{"formula": "RbNaMgSe2", "sg": "I-4m2", "xc": "DFT-PBEsol", "ΔEf [eV per atom]": -1.12}
{"formula": "orthorhombic SrRh2Sn2", "sg": "Fmmm", "xc": "r2SCAN+rVV10", "atomic volume [Å^3/atom]": 22.4}
{"formula": "rhombohedral HgInPSe", "sg": "R3m", "xc": "DFT-PBEsol", "shear modulus (VRH average) [GPa]": 22.31, "Young's modulus E in the Hill approximation [GPa]": 59.39, "single-crystal elastic constant C11 [GPa]": 91.25, "single-crystal elastic constant C12 [GPa]": 39.72, "single-crystal elastic constant C13 [GPa]": 39.36, "single-crystal elastic constant C33 [GPa]": 109.2}
{"formula": "NaNCO", "sg": "R-3", "case": "on the lattice of AgNCO", "xc": "CAM-B3LYP", "calculated min. direct gap [eV]": 9.325}
{"formula": "rhombohedral Pd4Cu3", "sg": "R3", "xc": "rMS-RPBEl", "remark": "doubtful: it includes the strain energy of another functional's geometry", "ΔEf [eV per atom]": -0.08}
{"formula": "Al6As5Sb", "sg": "P3m1", "xc": "DFT-PBEsol", "transverse elastic wave velocity in the polycrystal [km s⁻¹]": 3.068, "Debye temperature from elastic wave velocities [K]": 353.5}
{"formula": "rhombohedral ordered BiSbS1.5Se1.5", "sg": "R3m", "xc": "DFT (LDA)", "calculated bandgap energy [eV]": 0.40}
{"formula": "orthorhombic Sr2ZnO3", "sg": "Immm", "xc": "SevenNet-0 (machine-learned potential)", "remark": "without LO-TO splitting", "highest optical phonon frequency at Γ [1/cm]": 424}
{"formula": "tetragonal lead titanium oxide", "sg": "P4mm", "xc": "DFT-HSE06", "calculated bandgap energy [eV]": 2.98}
{"formula": "MgAgAuGeS4", "sg": "I-4", "xc": "SG4", "remark": "doubtful", "average electronic part of the relative permittivity": 7.811, "directionally averaged long-wavelength refractive index": 2.795}
{"formula": "rhombohedral BaPbTe2", "sg": "R3m", "xc": "AK13", "electron effective mass m* [m_0]": 0.56}
{"formula": "cubic perovskite SrFeO3", "sg": "Pm-3m", "case": "+3% uniaxial strain along [001]", "xc": "DFT-PBEsol", "atomic volume [Å^3/atom]": 11.0}
{"formula": "tetragonal ordered InAs0.5P0.25Sb0.25", "sg": "I-4", "case": "+2% equibiaxial strain in (001), other strain components zero", "xc": "DFT-PBEsol", "lowest zone-center optical phonon frequency (negative if imaginary) [1/cm]": 51.06}
{"formula": "trigonal Ga6PSb5", "sg": "P3m1", "xc": "DFT-r2SCAN", "remark": "metallic, and in good metals electrons carry most of the heat; the lattice part leaves out scattering by electrons, so may be too high", "lowest zone-center optical phonon frequency (negative if imaginary) [1/cm]": 31.55, "κl,avg (300 K) [W/m·K]": 17.16, "lattice contribution to the thermal conductivity normal to the c axis at 300 K [W/m·K]": 19.16, "mean κ_lat of the monoisotopic crystal at T = 300 K [W/m·K]": 17.51}
{"formula": "tetragonal SrPbCu4O4", "sg": "I-4m2", "xc": "DFT-r2SCAN", "ΔEf [eV per atom]": -1.12}
{"formula": "orthorhombic Ba2CuNiGe6", "sg": "Amm2", "case": "pressurized to 2 GPa", "xc": "MACE-MPA-0 (machine-learned potential)", "atomic volume [Å^3/atom]": 20.8}
{"formula": "monoclinic Ca2CdI5Br", "sg": "Cm", "xc": "HSE06+D3(BJ)", "calculated bandgap energy [eV]": 3.48}
{"formula": "trigonal Pb2MgS3", "sg": "P-3m1", "xc": "DFT-PBEsol", "electron effective mass m* [m_0]": 0.27}
{"formula": "NaAsSe2", "sg": "R-3m", "xc": "DFT-PBEsol", "remark": "without LO-TO splitting", "highest optical phonon frequency at Γ [1/cm]": 228}
{"formula": "cubic Ba4C3F", "sg": "Pm-3m", "xc": "DFT-HSE06", "density of states within about 0.2 eV of the Fermi energy [states/eV per atom]": 1.219}
{"formula": "trigonal Ga2Al2N3P", "sg": "P3m1", "xc": "DFT-PBEsol", "atomic volume [Å^3/atom]": 12.8}
{"formula": "tetragonal ordered AlAs0.8Sb0.2", "sg": "I-4", "xc": "DFT-r2SCAN", "calculated density [g cm⁻³]": 3.837, "mean nearest-neighbour (NN) spacing [Å]": 2.481, "unit-cell parameter a [Å]": 9.130, "lattice constant c [Å]": 5.777, "Al-site bond length averaged over the 4 nearest neighbours [Å]": 2.503}
{"formula": "Ni3PdZn8", "sg": "Pm-3m", "xc": "DFT-r2SCAN", "calculated density [g cm⁻³]": 7.342, "mean nearest-neighbour (NN) spacing [Å]": 2.437, "unit-cell parameter a [Å]": 5.669, "Zn-site bond length averaged over the 10 nearest neighbours [Å]": 2.683}
{"formula": "β-tungsten diphosphide", "case": "biaxially strained by -1% in the (001) plane", "xc": "PET-OMAD-S (machine-learned potential)", "remark": "without LO-TO splitting", "highest optical phonon frequency at Γ [1/cm]": 527, "measured": "unstrained WP2 (Cmc21): highest zone-centre phonon = 550 cm⁻¹ (single crystal, Raman scattering)"}